Calculated properties

We ran r2SCAN on Ba3BiZr2O9 in P-3m1, #164 and found that its volume is 16 Å³ per atom.

When CsAgPmCl5 in C2/c is calculated with r2SCAN+rVV10, the volume is 32 Å³ per atom.

When V3WRh6 in P21/m, #11 is calculated with r2SCAN, the volume is 14 Å³ per atom.

We ran r2SCAN on Ho5Pd2In4 in Pbam, #55 and found that its volume is 24 Å³ per atom.

When CsTlTeF6 in P3 is calculated with r2SCAN, the volume is 19 Å³ per atom.

We ran r2SCAN on Sr2Pd4Sn3Bi in P-4m2, #115 and found that its volume is 24 Å³ per atom.

We ran r2SCAN on Y2Zn2Ga in Cmmm and found that its volume is 21 Å³ per atom.

We ran r2SCAN on Yb5Si4 in Pnma, #62 and found that its volume is 23 Å³ per atom. In experiments on it, the volume is 22.97 Å³/atom (293 K, diffraction).

We ran r2SCAN+rVV10 on Cs2RbCa2Cl7 in I4/mmm, #139 and found that its volume is 33 Å³ per atom.

When GaTi4Se4S4 in F-43m is calculated with r2SCAN, the volume is 21 Å³ per atom.

When C5H6N2NiO6 in P-1, #2 is calculated with r2SCAN+U+rVV10, the volume is 9 Å³ per atom. Experimentally, C5H6N2NiO6 (P-1) has a volume of 9.54 Å³/atom (200 K, diffraction).

We ran r2SCAN on Y5Al3 in P63/mcm and found that its volume is 28 Å³ per atom.

When LaCuZnFeO6 in Pc is calculated with r2SCAN+U, the volume is 11 Å³ per atom.

We ran r2SCAN on Eu4Ir8As7 in P21/m, #11 and found that its volume is 19 Å³ per atom.

We ran r2SCAN on Ca2Co2Rh2IrB4 in Fmmm and found that its volume is 13 Å³ per atom.

When CsNpF6 in R-3, #148 is calculated with r2SCAN+U, the volume is 19 Å³ per atom.